Within LDA, HfTiBr3Cl3 [No. 157] (1/1 SL) is found to have a density of states within about 0.4 eV of the Fermi level of 0.525 states/eV per atom.
MgO [Fm-3m] was studied in rigid-ion Morse (force field), where its shear modulus (Hill average) equals 101.0 GPa, its Young's modulus (Hill average) equals 252.5 GPa, its elastic constant C11 equals 295.4 GPa, its elastic constant C12 equals 105.1 GPa, its elastic constant C44 equals 105.1 GPa and its Poisson's ratio (Hill average) equals 0.250. Measurements on MgO (Fm-3m) find a shear modulus of 130.2 GPa (periclase (rocksalt), 298 K, adiabatic), a Young's modulus of 332 GPa (polycrystal), a C11 of 289.2 GPa (single crystal, 298 K), a C12 of 93 GPa (cubic), a C44 of 155 GPa (periclase, single crystal, 298 K, adiabatic) and a Poisson's ratio of 0.18 (295 K, Voigt-Reuss-Hill average of measured elastic constants).
Hf4Ga2BC [No. 160] (1/1 SL) was studied in LDA, where its density of states within about 0.4 eV of the Fermi level equals 0.611 states/eV per atom.
ordered Ta3Al0.5Ga0.5 [No. 38] (1/1 SL) was studied in rSCAN, where its density of states within about 0.4 eV of the Fermi level equals 0.521 states/eV per atom.
Within vdW-DF2, ordered Mg0.75Zn0.25Se [No. 215] is found to have a volume of 27.3 Å³/atom.
γ-molybdenum monocarbide [No. 187] was studied in WC, where its density of states within about 0.4 eV of the Fermi level equals 0.236 states/eV per atom.
CeIrSi [No. 109] was studied in PET-OMat-S (machine-learned potential), where its volume equals 20.6 Å³/atom. In the lab, CeIrSi (P213) shows a volume of 20.75 Å³/atom (diffraction).
Within PET-OMAD-S (machine-learned potential), Ru3AsP [P3m1] (1 + 1 superlattice) is found to have a shear modulus (Hill average) of 59.98 GPa, a Young's modulus (Hill average) of 164.4 GPa, a highest zone-centre vibration of the computed cell of 364.0 cm⁻¹, a Poisson's ratio (Hill average) of 0.370, a longitudinal speed of sound in a polycrystal of 5.525 km/s and a transverse speed of sound in a polycrystal of 2.509 km/s.